Calculated properties

According to r²SCAN, chalcopyrite AgInS2 [I-42d] has a r2SCAN high-frequency relative permittivity of 6.48.
At the r2SCAN+rVV10 level, monoclinic Pb$_4$MnSn$_{11}$Te$_{16}$ [Cm] shows a volume per atom of 32.1 Å3/atom.
According to r²SCAN, monoclinic Ti$_{47}$AuIn$_{16}$ [Cm] (remark: the magnetic order is undecided) has a net magnetic moment μ of 0.00 μB/atom.
According to r2SCAN+rVV10, against HSE06's band edges, bismuth on the sulfur site in cinnabar (mercuric sulfide) has a donor ionization energy of 1.35 eV, an acceptor ionization energy ΔE$_A$ from the valence band edge of 1.28 eV, a deepest defect level measured from the nearest band edge of 0.93 eV, a peak emission energy E$_{em}$ of the defect of 0.90 eV and a defect capture barrier E$_b$ (classical) of 0.52 eV.
At the r²SCAN level, orthorhombic CoPd$_2$ [Immm] shows a volume per atom of 13.9 Å3/atom.
At the r²SCAN level, hexagonal KZnSb [P6$_3$/mmc] shows a net magnetic moment μ of 0.00 μB/atom.
According to r²SCAN, tetragonal MnFe$_4$B$_2$P [I4/mcm] has a density of 7.05 g cm⁻³, a ΔE vs. competing phases of 38 meV atom⁻¹, a cohesive energy E$_c$ of 5.03 eV atom⁻¹ and a Fermi-level density of states of 0.58 per eV per atom.
According to HSE06, as a correction to r2SCAN+rVV10, a (102) slab of defect chalcopyrite zinc gallium sulfide [I$\bar{4}$] has an ionization potential from the HSE06 hybrid functional of 7.24 eV and an electron affinity (EA) from the HSE06 hybrid functional of 3.55 eV.
According to HSEsol, monoclinic In$_{15}$RhTe$_8$S$_{16}$ [Cm] has a net magnetic moment μ of 0.05 μB/atom.
According to r2SCAN+U, orthorhombic MnVO$_4$ [Imma] has a density of 4.46 g cm⁻³ and a ΔE vs. competing phases of 5 meV atom⁻¹.
According to r²SCAN, KBaAsO4 [Pnma] has a modulus of elasticity in shear of 21 GPa and a Young's modulus of elasticity of 55 GPa.
At the RPBE level, the (010) surface of SbAsSe3 [P21/c] shows a RPBE-calculated hydrogen adsorption energy ΔE_H* of 1.08 eV.
At the GGA-PBEsol level, a (121) slab of yttrium monoaluminate perovskite shows a VBM depth below vacuum of 6.44 eV.
At the HSE level, orthorhombic ZnAlAsS [Pca2$_1$] shows a volume per atom of 21.4 Å3/atom.
At the r2SCANh level, monoclinic Sr$_8$Bi$_{11}$AsO$_{38}$ [P2] shows a calculated band-gap energy (incl. SOC) of 1.51 eV, a density of 6.88 g cm⁻³ and a ΔE vs. competing phases of 91 meV atom⁻¹.
At the r²SCAN level, tetragonal Mg$_5$AgGa$_2$ [I4/mcm] shows an E$_{form}$ of -0.12 eV atom⁻¹.
According to r²SCAN, a (110) slab of tetragonal Ag$_{16}$AlB$_{15}$Se$_{32}$ [I$\bar{4}$] has a surface energy of 0.19 J m-2.
According to r²SCAN, a (01$\bar{1}$8) slab of rhombohedral Lu$_2$ScNi$_9$ [R3m] has a surface energy of 2.09 J m-2.
At the r2SCAN+rVV10 level, the neutral hafnium vacancy in orthorhombic NaCuHf$_2$Se$_5$ [Cmcm] (remark: unsure) shows a change in net magnetic moment per vacancy of 0.00 μ_B.
In the lab, CaTiO3 (I4/mcm) shows a volume of 11.76 Å³/atom (298 K, diffraction). At the r2SCAN+rVV10 level, tetragonal calcium titanium oxide [I4/mcm] shows a volume per atom of 11.1 Å3/atom.
According to r²SCAN, a (110) slab of tetragonal Ir$_3$InGa$_2$ [P4/mmm] has a surface energy of 1.59 J m-2.
According to the study of adsorption in HSE06+D4 (starting from r2SCAN's structures), a (110) slab of orthorhombic BaZn$_2$O$_3$ [Cmc2$_1$] (slab: large) has an OH adsorption energy (HSE06+D4) of 1.37 eV.
At the r²SCAN level, tetragonal Hf$_4$ZrMnSb$_2$ [I4/mcm] shows a density of 11.00 g cm⁻³, a ΔE vs. competing phases of 11 meV atom⁻¹, a cohesive energy E$_c$ of 5.42 eV atom⁻¹ and a Fermi-level density of states of 0.70 per eV per atom.
According to r²SCAN, Tc2FeCo [F-43m] has an E$_{form}$ of 0.12 eV atom⁻¹.